Simulation summary

* H3 Nb2 S6 Ta1 (Cm, #8): r2SCAN+D3(BJ) lowest optical-branch frequency at the BZ center (negative for an imaginary mode) 147.0 cm-1
* intermetallic MoPt2Ni2 (C2/m, #12): SevenNet-0 (machine-learned potential) (remark: doubtful: it relaxed to a cell whose proportions differ from the given one's by over 8%) lowest optical-branch frequency at the BZ center (negative for an imaginary mode) 94.85 cm-1
* InGa2Al2As5 (indium gallium aluminum arsenide) (Cm, #8): r²SCAN lowest optical-branch frequency at the BZ center (negative for an imaginary mode) 57.08 cm-1
* Cs2MgPbSe4 (cesium magnesium lead selenide) (I-42m, #121): HSE lowest optical-branch frequency at the BZ center (negative for an imaginary mode) 38.84 cm-1
* C1 Si7 (Amm2, #38), +2.25% shear deformation between [100] and [001]: HSE lowest optical-branch frequency at the BZ center (negative for an imaginary mode) 97.79 cm-1
* SrAgZnSi2 (strontium silver zinc silicide) (I-4m2, #119): SevenNet-l3i5 (machine-learned potential) lowest optical-branch frequency at the BZ center (negative for an imaginary mode) 60.79 cm-1
* ScTi2TaO8 (scandium titanium tantalum oxide) (I-4m2, #119): PET-OMat-S+D3(BJ) (machine-learned potential) lowest optical-branch frequency at the BZ center (negative for an imaginary mode) 105.9 cm-1
* Br4 Cs1 Ge1 Rb1 (I4mm, #107), under biaxial strain of -2% in the (110) plane: r²SCAN lowest optical-branch frequency at the BZ center (negative for an imaginary mode) -55.94 cm-1
* Hg2 Se1 Te2 Zn1 (Imm2, #44): PET-OMAD-S (machine-learned potential) lowest optical-branch frequency at the BZ center (negative for an imaginary mode) 15.35 cm-1
* ScRh3B2 (P6/mmm), on the lattice of YRh3B2: GGA-PBEsol (remark: doubtful) lowest optical-branch frequency at the BZ center (negative for an imaginary mode) 25.12 cm-1
* L12 TiRh3, uniaxially strained by -3% along [001]: PET-OMAD-S (machine-learned potential) lowest optical-branch frequency at the BZ center (negative for an imaginary mode) 166.1 cm-1
* S1 Si1 (Cmc2_1, #36): rVV10 lowest optical-branch frequency at the BZ center (negative for an imaginary mode) 33.09 cm-1
* Ag2 O6 Te1 Zn2 (C2/m, #12): GGA-PBEsol lowest optical-branch frequency at the BZ center (negative for an imaginary mode) 57.39 cm-1
* intermetallic ZrCuSn (P6_3mc, #186), under biaxial strain of +1.5% in the (0001) plane: PET-OMAD-S (machine-learned potential) lowest optical-branch frequency at the BZ center (negative for an imaginary mode) 97.81 cm-1
* rhombohedral BaTiO3, uniaxially strained by -1.6% along [1-100]: GGA-PBEsol lowest optical-branch frequency at the BZ center (negative for an imaginary mode) 124.0 cm-1, direction-averaged lattice contribution to the thermal conductivity at 300 K 6.285 W m⁻¹ K⁻¹, κ_lat ⊥ c at 300 K 6.608 W m⁻¹ K⁻¹, lattice thermal conductivity parallel to c (300 K) 5.640 W m⁻¹ K⁻¹, average κL at 300 K (isotopically pure) 6.311 W m⁻¹ K⁻¹ [observed: unstrained BaTiO3 (P4mm): thermal conductivity 6.2 W/(m K) (300 K), thermal conductivity 5 W/(m K) (single crystal, in the basal plane, 300 K, steady state), thermal conductivity 4 W/(m K) (along c, 300 K, steady state)]
* Al1 H1 I1 (Immm, #71): GGA-PBEsol lowest optical-branch frequency at the BZ center (negative for an imaginary mode) -194.8 cm-1
* intermetallic VMnFeSn (F-43m, #216), with the lattice vectors of TaMnFeSn: PET-OMat-S (machine-learned potential) lowest optical-branch frequency at the BZ center (negative for an imaginary mode) 109.5 cm-1
* rock-salt InAs (Fm-3m), -3% uniaxial strain along [110]: PET-MAD-S 1.6 (machine-learned potential) lowest optical-branch frequency at the BZ center (negative for an imaginary mode) 104.3 cm-1
* Sr2InO3F (P4/nmm), on the lattice of Ba2InO3F: r²SCAN lowest optical-branch frequency at the BZ center (negative for an imaginary mode) -66.08 cm-1
* BiVO4 (bismuth vanadium oxide) (Pbcn, #60): r²SCAN lowest optical-branch frequency at the BZ center (negative for an imaginary mode) 18.71 cm-1, ε∞ (isotropic average) 5.639, orientationally averaged refractive index in the long-wavelength limit 2.375 [observed: refractive index 2.41 (pucherite, orthorhombic, at 671 nm, least principal value, lithium line)]
* intermetallic MgPd3Au2 (P-3m1, #164), with the lattice vectors of MgPd3Cu2: GGA-PBEsol lowest optical-branch frequency at the BZ center (negative for an imaginary mode) 104.4 cm-1
* Ca4 Po3 Te1 (Pm-3m, #221), under biaxial strain of +1.2% in the (001) plane: GGA-PBEsol lowest optical-branch frequency at the BZ center (negative for an imaginary mode) 38.55 cm-1
* K2PbHfTe4 (potassium lead hafnium telluride) (P2/m, #10), at 2 GPa: HSE lowest optical-branch frequency at the BZ center (negative for an imaginary mode) 38.16 cm-1
* RbK3Na2Sb2 (rubidium potassium sodium antimonide) (P3m1, #156): r²SCAN lowest optical-branch frequency at the BZ center (negative for an imaginary mode) 39.18 cm-1
* BaMgCu (P-6m2): r²SCAN lowest optical-branch frequency at the BZ center (negative for an imaginary mode) 69.57 cm-1
* PbHgSn2Se4 (lead mercury tin selenide) (C2/m, #12): GGA-PBEsol lowest optical-branch frequency at the BZ center (negative for an imaginary mode) 18.00 cm-1
* intermetallic Ni4Zn3Al (I4/mmm, #139), at 2.5 GPa: GGA-PBEsol lowest optical-branch frequency at the BZ center (negative for an imaginary mode) 166.1 cm-1
* La7In (Fm-3m), +3% uniaxial strain along [110]: r²SCAN lowest optical-branch frequency at the BZ center (negative for an imaginary mode) -31.04 cm-1
* intermetallic Fe5In (P-3m1, #164): HSE lowest optical-branch frequency at the BZ center (negative for an imaginary mode) 118.3 cm-1
* MgIn2SnAs4 (magnesium indium tin arsenide) (I-42m, #121), at 1 GPa: HSE lowest optical-branch frequency at the BZ center (negative for an imaginary mode) 60.09 cm-1
* Ba2GeSiN4 (I-4): GGA-PBEsol lowest optical-branch frequency at the BZ center (negative for an imaginary mode) 109.1 cm-1, ε∞ (isotropic average) 6.283, orientationally averaged refractive index in the long-wavelength limit 2.507, signed birefringence (nε − nω) -0.119
* LiNaAg2Se2 (P-3m1): PET-OMAD-S (machine-learned potential) lowest optical-branch frequency at the BZ center (negative for an imaginary mode) 35.77 cm-1